Calculated properties

TiCu3 (Fm-3m) was studied in DFT-PBEsol, where its elastic constant C44 equals 99.68 GPa and its Poisson's ratio (Hill average) equals 0.373.

Within DFT-PBEsol, Co2MoTa (Pmmm) is found to have a volume of 13.1 Å³ per atom.

SrNiMnZn (R3m) was studied in r²SCAN+SOC, where its calculated band gap equals 0.00 eV.

Cd2Rb2SSe2 (C2/m) was studied in DFT-PBEsol (remark: without LO-TO splitting), where its top optical phonon equals 336 cm⁻¹.

Within r²SCAN+D3(BJ)-ATM, GaCu3Ti2 (R-3m) is found to have a net moment of 0.49 μB per atom.

Within r²SCAN+rVV10, GaZnRh4Sc2 (P4/mmm) is found to have a density of states within about 0.2 eV of the Fermi level of 0.311 states/eV per atom.

ordered Mg0.5Hg0.5Te (P-4m2) ((001) in-plane biaxial strain of +1%) was studied in B3LYP+SOC (remark: without LO-TO splitting), where its top optical phonon equals 234 cm⁻¹.

Within DFT-r2SCAN, ordered Sr0.5Ca1.5Pt2Ga (C2) is found to have a mean distance from Ca to its 15 nearest neighbours of 3.366 Å and a mean distance from Sr to its 15 nearest neighbours of 3.375 Å.

Within r²SCAN+D3(BJ), GaCl2I (C2/m) (at 1.5 GPa) is found to have a volume of 30.1 Å³ per atom.

Within WC, gamma-FeSi2 ((001) in-plane biaxial strain of +3.6%) (remark: without LO-TO splitting) is found to have a top optical phonon of 350 cm⁻¹.

Pt3AlTa (Cmcm) was studied in DFT-HSE06, where its volume equals 15.6 Å³ per atom.

Within EAM (force field), Al3Ti2 (P4/m) is found to have a lowest optical phonon at the zone centre (negative if imaginary) of 123.3 cm⁻¹.

Within PET-OMAD-S (machine-learned potential), ZrMgSb (P4/nmm) is found to have an energy of formation of -0.57 eV per atom.

Within DFT-r2SCAN, Ga2PtAgTi2 (P-6m2) is found to have a volume of 15.7 Å³ per atom.

Within DFT-r2SCAN, MgCa2SbAs (Cmc21) is found to have a lowest optical phonon at the zone centre (negative if imaginary) of 73.59 cm⁻¹, a mean lattice thermal conductivity at 300 K of 1.562 W/(m K) and a mean lattice thermal conductivity at 300 K with a single isotope of each element of 1.579 W/(m K).

Within PET-OMAD-S (machine-learned potential), ordered In0.6Ga0.4As0.2Sb0.8 (R3m) (-2.25% [0001] uniaxial strain) is found to have an energy relative to the unstrained cell of 3.618 meV/atom and a uniaxial stress, positive in tension of -1.677 GPa.

MoTlOCl4 (C2) (-1.5% biaxial strain in the (100) plane) was studied in optB86b-vdW+U, where its net moment equals 0.14 μB per atom.

Within DFT-HSE06, Sr2SbCl (R-3m) (lattice parameters set to Sr2AsCl values) is found to have a calculated band gap of 1.14 eV.

TaSi (Pnma) (+1% [001] uniaxial strain) was studied in HSEsol+SOC, where its density of states within about 0.2 eV of the Fermi level equals 0.398 states/eV per atom, its energy relative to the unstrained cell equals 1.608 meV/atom and its uniaxial stress, positive in tension equals 3.481 GPa.

ordered MoSn1.5Ge0.5 (Fmm2) (lattice parameters set to Mo2Sn3Pb values) was studied in DFT-r2SCAN, where its lowest optical phonon at the zone centre (negative if imaginary) equals 86.49 cm⁻¹.

Sr2SiO4 (P21/m) (at 4 gigapascals) was studied in DFT-r2SCAN, where its volume equals 14.0 Å³ per atom.

orthorhombic WP2 was studied in DFT-PBEsol (remark: without LO-TO splitting), where its top optical phonon equals 538 cm⁻¹. In the lab, it shows a highest zone-centre phonon of 550 cm⁻¹ (single crystal, Raman scattering).

Within DFT-HSE06, AuLa2LiO2Te2 (P-4m2) ((001) in-plane biaxial strain of +1.5%) is found to have a calculated band gap of 2.19 eV.

Cs2Cd2BrCl5 (Cm) was studied in DFT-PBEsol, where its mean electron mass equals 0.39 electron masses.

Within DFT-r2SCAN, Bi3Cu4Ag4Sb (P-43m) is found to have a density of states within about 0.4 eV of the Fermi level of 0.357 states/eV per atom, a highest zone-centre vibration of the computed cell of 167.8 cm⁻¹ and an energy of mixing from AgCuSb and AgCuBi in the F-43m structure of -0.122 meV/atom.

Within DFT-HSE06, InCrHf2 (P4/mmm) (+0.8% [100] uniaxial strain) is found to have a calculated band gap of 0.00 eV.

Cs3RbSe2 (P-4m2) was studied in PET-OMAD-S (machine-learned potential), where its shear modulus (Hill average) equals 4.48 GPa, its Young's modulus (Hill average) equals 12.18 GPa, its elastic constant C11 equals 19.36 GPa, its elastic constant C12 equals 13.07 GPa, its elastic constant C13 equals 10.41 GPa and its elastic constant C33 equals 23.03 GPa.

Within PET-OMat-S (machine-learned potential), Sn3PbSe2Te2 (Fmm2) is found to have a highest zone-centre vibration of the computed cell of 114.2 cm⁻¹ and an energy of mixing from Pb2SeTe and Sn2SeTe in the Pmm2 structure of 4.553 meV/atom.

ordered ZnS0.5Te0.5 (P3m1) was studied in DFT-PBEsol, where its lattice constant a equals 4.038 Å, its lattice constant c equals 6.646 Å, its density equals 5.139 g/cm³ and its mean distance to the nearest neighbour equals 2.402 Å.

NiTa2 (I4/mmm) was studied in DFT-PBEsol (remark: without LO-TO splitting), where its top optical phonon equals 214 cm⁻¹.

AlIn2BN4 (Amm2) was studied in DFT-PBEsol, where its lowest optical phonon at the zone centre (negative if imaginary) equals -357.0 cm⁻¹.

AcLiPH (P4/nmm) was studied in mBEEF, where its volume equals 18.1 Å³ per atom.